At the PBE level, HfZr4Se10 (space group R-3m) shows a volume per atom of 23.7 Å³/atom.
According to PBEsol, B4 Cd1 Si1 (space group No. 47) has a volume per atom of 10.0 Å³/atom.
According to PET-OMAD-S+D3(BJ) (machine-learned potential), ordered In0.625Ga0.375Se (space group No. 156) has a volume per atom of 25.6 Å³/atom.
According to r²SCAN, Al3 C4 Ta2 (space group No. 194) (-1% uniaxial strain along [1-100]) has a volume per atom of 11.1 Å³/atom.
According to SCAN, B1 CeTe (remark: doubtful: the cell isn't fully relaxed) has a volume per atom of 31.6 Å³/atom. Measurements on it find a volume of 31.95 Å³/atom (diffraction).
According to PBEsol, Mo1 N2 Ti1 (space group No. 187) has a volume per atom of 9.7 Å³/atom.
At the PBEsol level, Fe3 Mn2 Pd7 (space group No. 69) (remark: not the ground state) shows a volume per atom of 13.8 Å³/atom.
According to PET-OMat-S (machine-learned potential), Cu6 Pt1 (space group No. 166) (-3% biaxial strain in the (0001) plane) has a volume per atom of 12.1 Å³/atom.
At the r2SCAN+rVV10 level, Ge2 Mg1 O5 Ti1 (space group No. 156) shows a volume per atom of 14.1 Å³/atom.
At the PBE level, O8 Ru1 V3 (space group No. 65) (-1.5% uniaxial strain along [001]) (remark: doubtful) shows a volume per atom of 10.0 Å³/atom.
According to r²SCAN, high quartz (SiO2) has a volume per atom of 13.6 Å³/atom. Measurements on it find a volume of 13.23 Å³/atom (diffraction).
According to GFN1-xTB (tight binding), ordered Si0.75Ge0.25 (space group No. 115) has a volume per atom of 22.6 Å³/atom.